Compound; Space group; Case; experimental value; Method; Remark; Result
SrMgAsF; P4/nmm; calculated at 300 K; -; r²SCAN; -; "median heat-carrier speed in the most thermally conductive direction 1.7 km/s; median lifetime of phonons carrying heat along the best-conducting direction 6.0 ps"
ZrCuSiAs-type LaZnAsO; -; -; -; r²SCAN; -; "vibrational free energy at 50 K 36 meV/atom; vibrational free energy at 100 K 32 meV/atom; vibrational free energy at 200 K 13 meV/atom; vibrational free energy at 298 K -15 meV/atom; vibrational free energy at 600 K -145 meV/atom; vibrational free energy at 1000 K -375 meV/atom"
YAgCr2O8; I-4m2; at 300 K; -; r²SCAN; -; "lattice contribution to the thermal conductivity along a within one grain of size 100 nm 1.8 W m⁻¹ K⁻¹; lattice thermal conductivity along the b axis within a single 100 nm grain 1.8 W m⁻¹ K⁻¹; κL ∥ c (within one 100 nm grain) 1.9 W m⁻¹ K⁻¹"
6H-perovskite Ba3CaSb2O9; -; p-type transport; -; HSE06+SOC; The holes are so heavy that they may hop rather than move in bands, which the calculation assumes; "Seebeck coefficient (1e+18 cm⁻³ doping, 300 K) 752 μV/K; Seebeck coefficient (1e+19 cm⁻³ doping, 300 K) 554 μV/K; Seebeck coefficient (1e+20 cm⁻³ doping, 300 K) 357 μV/K; Seebeck coefficient (1e+21 cm⁻³ doping, 300 K) 168 μV/K"
K2B6H6; Fm-3m; -; -; r²SCAN; -; static relative permittivity 5
Ta2O5; Pmmn; -; -; r²SCAN; -; minimum tantalum–oxygen bond distance d_min 1.86 Å
CrZrSbO6; P42nm; at 300 K; -; r2SCAN+U; -; "lattice contribution to the thermal conductivity along a within one grain of size 100 nm 9.5 W m⁻¹ K⁻¹; lattice thermal conductivity along the b axis within a single 100 nm grain 9.5 W m⁻¹ K⁻¹; κL ∥ c (within one 100 nm grain) 8.8 W m⁻¹ K⁻¹"
kurgantaite (SrCaB5O9Cl·H2O); -; -; -; r²SCAN; signs depend on the cell's orientation; "electro-optic tensor element r41 -0.97 pm/V; electro-optic tensor element r31 0.96 pm/V; electro-optic tensor element r23 0.84 pm/V; electro-optic tensor element r21 0.63 pm/V; electro-optic tensor element r33 -0.35 pm/V; electro-optic tensor element r53 0.32 pm/V"
altaite (PbTe); -; electrons as charge carriers; -; HSE06+SOC; -; "Seebeck coefficient (1e+18 cm⁻³ doping, 300 K) -248 μV/K; Seebeck coefficient (1e+19 cm⁻³ doping, 300 K) -101 μV/K; Seebeck coefficient (1e+20 cm⁻³ doping, 300 K) -40 μV/K"
L11 PtCu; -; -; -; PBEsol+SOC; -; "plasma frequency 6.4 eV; ⟨v_F²⟩^(1/2) 0.71 ×10⁶ m/s; ω_log 16 meV; α²F(ω)/ω-weighted RMS phonon energy 17 meV; λ⟨ω²⟩ 45 meV²; energy below which phonons contribute 50% of the EPC constant λ 17 meV"
TbNi(SO4)(OH)3; P212121; -; -; r2SCAN+U and HSE06; -; static relative permittivity 7
LaPtGe; I41md; -; -; r²SCAN; -; "relative change in cell parameter a (%) for a relative volume change of 1% 0.41; Δc/c (%) per 1% ΔV/V 0.19"
BaCaMgSbAs; Cmc21; -; -; r2SCAN+rVV10 and r2SCAN; -; "single-crystal elastic constant C44 24.2 GPa; single-crystal elastic constant C55 24.4 GPa; single-crystal elastic constant C66 35.1 GPa"
YSbF8; P21/m; electrons as charge carriers; -; HSE06+SOC; -; "(PF/τ)_max (300 K) 3.9 ×10¹⁰ W/(m K² s); (PF/τ)_max (600 K) 10 ×10¹⁰ W/(m K² s); (PF/τ)_max (900 K) 17 ×10¹⁰ W/(m K² s)"
Zn2GaAsO6; C2/c; p-type transport; -; HSE06+SOC; -; "Seebeck coefficient (1e+18 cm⁻³ doping, 600 K) 839 μV/K; Seebeck coefficient (1e+19 cm⁻³ doping, 600 K) 640 μV/K; Seebeck coefficient (1e+20 cm⁻³ doping, 600 K) 442 μV/K; Seebeck coefficient (1e+21 cm⁻³ doping, 600 K) 245 μV/K"
K2SnO2; P212121; electrons as charge carriers; -; HSE06+SOC; -; "Seebeck coefficient (1e+18 cm⁻³ doping, 600 K) -703 μV/K; Seebeck coefficient (1e+19 cm⁻³ doping, 600 K) -505 μV/K; Seebeck coefficient (1e+20 cm⁻³ doping, 600 K) -311 μV/K; Seebeck coefficient (1e+21 cm⁻³ doping, 600 K) -132 μV/K"
BaSm2Se4; Pnma; -; -; r2SCAN and r2SCAN+rVV10; -; wavenumber of the highest-lying longitudinal polar phonon 219 1/cm
NaBiO2; C2/c; -; -; r²SCAN; -; ΔEf -1.5 eV atom⁻¹
Y2AgAuO4; P-6m2; at 600 K; -; r²SCAN; -; "cubic anharmonic force as a percentage of the harmonic force at classical thermal displacements 27; four-phonon share of heat-carrying phonon scattering in per cent 23; coherence contribution to lattice thermal conductivity in percent 5"
SD-Li2PO2N; -; electrons as charge carriers; -; r2SCAN+SOC; -; "Seebeck coefficient (1e+18 cm⁻³ doping, 300 K) -425 μV/K; Seebeck coefficient (1e+19 cm⁻³ doping, 300 K) -233 μV/K; Seebeck coefficient (1e+20 cm⁻³ doping, 300 K) -80 μV/K"
tetradymite-type Bi2Te2Se; -; -; Bi2Te2Se (alloy, R-3m): bulk modulus = 38.3 GPa (synchrotron powder diffraction); r2SCAN+rVV10; -; "frequency-pressure slope of the highest phonon mode 2.3 cm-1/GPa; Grüneisen parameter of the highest-frequency mode 0.40; γ_min for phonon modes with ω ≥ 50 cm-1 0.1; B0 28 GPa"
TaO(PO4); Pnma; p-type transport; -; HSE06+SOC; -; "Seebeck coefficient (1e+18 cm⁻³ doping, 900 K) 767 μV/K; Seebeck coefficient (1e+19 cm⁻³ doping, 900 K) 568 μV/K; Seebeck coefficient (1e+20 cm⁻³ doping, 900 K) 370 μV/K; Seebeck coefficient (1e+21 cm⁻³ doping, 900 K) 166 μV/K"
Rb3SiF7; P4/mbm; p-type transport; -; HSE06+SOC; The holes are so heavy that they may hop rather than move in bands, which the calculation assumes; "(PF/τ)_max (300 K) 27 ×10¹⁰ W/(m K² s); (PF/τ)_max (600 K) 32 ×10¹⁰ W/(m K² s); (PF/τ)_max (900 K) 30 ×10¹⁰ W/(m K² s)"
CdAl4O7; C2/c; calculated at 300 K; -; r²SCAN; -; "lattice contribution to the thermal conductivity along a within one grain of size 100 nm 4.7 W m⁻¹ K⁻¹; lattice thermal conductivity along the b axis within a single 100 nm grain 3.9 W m⁻¹ K⁻¹; κL ∥ c (within one 100 nm grain) 7.0 W m⁻¹ K⁻¹"